formula  space group  system  functional  average volume per atom [Å3/atom]  observed
3C-Ag  -  external pressure of 6 GPa  GGA-PBEsol  15.9  Ag (Fm-3m) at ambient pressure: volume 17.05 Å³/atom (293 K, diffraction)
BiNbO4  #115  -  r²SCAN  12.5  BiNbO4 (P-1): volume 13.55 Å³/atom (diffraction)